DFT results

At the HSE03 level, scandium dioxide (ScO2) (P-1, no. 2) ([001] axis strained uniaxially by +3%) shows a theoretical VBM–CBM gap of 0.00 eV.
At the PBEsol level, In3BAs3Sb (Pm, no. 6) shows a bulk modulus B0 of 57 GPa.
According to r2SCAN, HfFeIrTl (F-43m, no. 216) has an E_f of -0.01 eV per atom.
At the BEEF-vdW level, calcium sulfide (CaS) (P6_3/mmc, no. 194) ([11-20] axis strained uniaxially by +1%) shows a cell volume per atom of 24.2 A^3/atom. Experimentally, unstrained CaS (Fm-3m) has a volume of 23.03 Å³/atom (diffraction).
According to r²SCAN+SOC, Cr2Fe (Cmcm, no. 63) has a density of states N(E) averaged over approximately EF ± 0.2 eV of 0.775 states/eV per atom, a maximum site-projected spin moment of 2.466 μB and a maximum absolute m_orb over all atomic sites of 0.039 μB.
At the r2SCAN level, Ag2SnGeCl6 (R3, no. 146) shows a conduction-band effective mass of 1.18 m_0.
According to PET-OMAD-S (machine-learned potential), W3TaSi8 (P4/mmm, no. 123) has a lowest Γ-point phonon frequency excluding acoustic modes (imaginary reported as negative) of 82.96 cm^-1.
At the PBEsol level, BaAgSi2P3 (P21/m) (on the lattice of BaCuSi2P3) (remark: without LO-TO splitting) shows a maximum zone-center phonon frequency (no LO-TO splitting) of 521 cm^-1.
According to SevenNet-0+D3(BJ) (machine-learned potential), Mg2GeS4 (Fd-3m) has a longitudinal wave speed cL in a polycrystal of 6.209 km/s, a polycrystalline shear wave velocity of 3.120 km/s and a ΘD (elastic) of 388.5 K.
At the PBEsol level, Cs2ThI2Br4 (C2/m) shows a bulk modulus B0 of 11 GPa.
According to PBEsol, Hf3MoC4 (Cmmm) has a cell volume per atom of 11.6 A^3/atom.
At the PBEsol0+SOC level, Mg2Si2PSb3 (C2, no. 5) shows a cell volume per atom of 26.8 A^3/atom.
At the PBEsol level, ditantalum nitride (Ta2N) (P-31m, no. 162) shows an E_f of -1.05 eV per atom. When it is measured, the formation enthalpy is -270.7 kJ/mol (298.15 K, combustion bomb calorimetry).
At the PBEsol level, Mg2Hf3ZrIn6 (I4mm) shows an E_f of -0.19 eV per atom.
According to LDA, Mg2Zr2Zn (I4/mmm, no. 139) has a cell volume per atom of 19.5 A^3/atom.
According to LDA, Mg4SSe2Te (Pmm2) has a conduction-band effective mass of 0.22 m_0.
At the r2SCAN level, Pb2SeS3 (Fmm2, no. 42) shows a ⟨dNN⟩ for S of 2.133 Å.
According to r2SCAN, Ge2BiGaTe5 (Cm, no. 8) (using the Ge2BiSbTe5 cell parameters) (remark: without LO-TO splitting) has a maximum zone-center phonon frequency (no LO-TO splitting) of 204 cm^-1.
According to SevenNet-0 (machine-learned potential), ZnCdTe2 (Pmn2_1, no. 31) has a formation energy referenced to the P42/mnm phases of ZnTe and CdTe of 12.04 meV per atom.
According to optB86b-vdW, Ca5OSe4 (I-4m2, no. 119) (remark: doubtful: it includes the strain energy of another functional's geometry) has an E_f of -2.04 eV per atom.
According to HSE06, lithium orthoniobate (Li3NbO4) (I4/mmm, no. 139) (at 6 GPa) has a theoretical VBM–CBM gap of 2.63 eV.
According to r2SCAN, AlPOTeSe2 (P1, no. 1) has a theoretical density of 3.809 g/cm³, an avg. NN distance rNN of 1.964 Å, an a-axis length of 5.479 Å, a b lattice parameter of 5.879 Å, a length of lattice vector c of 6.221 Å and a Se–neighbour distance averaged over the 2 closest atoms of 2.317 Å.
At the WC level, Sr2AgAs (R-3m, no. 166) (using the Sr2AgP cell parameters) shows a theoretical VBM–CBM gap of 0.40 eV.
At the r²SCAN+SOC level, Ca4BiTeSBr (I-4m2, no. 119) shows an E_f of -1.82 eV per atom.
At the PBEsol level, Ca2N2S (C2/c) shows a cell volume per atom of 16.8 A^3/atom.
At the r2SCAN level, lanthana (La2O3) (P4_2/mcm, no. 132) shows a theoretical density of 5.722 g/cm³, an avg. NN distance rNN of 2.391 Å, an a-axis length of 5.659 Å, a length of lattice vector c of 5.905 Å and an average La-site bond length (5 nearest neighbors) of 2.425 Å. Experiment gives La2O3 (P-3m1) a density of 6.58 g/cm³.
At the r2SCAN level, Sr4HfGe3O12 (P-1) shows a lowest Γ-point phonon frequency excluding acoustic modes (imaginary reported as negative) of 58.63 cm^-1, a mean electronic dielectric constant ε∞ of 4.093 and a directionally averaged long-wavelength refractive index of 2.023.
According to HSEsol, La2CaSnO6 (R-3) has a theoretical minimum vertical band gap of 6.015 eV.
At the PBEsol level, ScGeNO2 (Imma) shows an E_f of -1.77 eV per atom.
According to r2SCAN, Ba4LiZn3Ge4 (I-42m, no. 121) has a cell volume per atom of 26.7 A^3/atom.
According to MACE-MPA-0 (machine-learned potential), Ba3GeO (Pm-3m, no. 221) has a bulk modulus B0 of 41 GPa.
At the TPSS level, CsAsTe2 (R3m, no. 160) shows a theoretical VBM–CBM gap of 0.77 eV.